Calculated properties

monoclinic MnV2O6, under biaxial strain of -1% in the (010) plane
functional: GGA-PBEsol
V/N: 10.7 Å³/atom
experiment: unstrained MnV2O6 (C2/m): volume 11.39 Å³/atom (diffraction)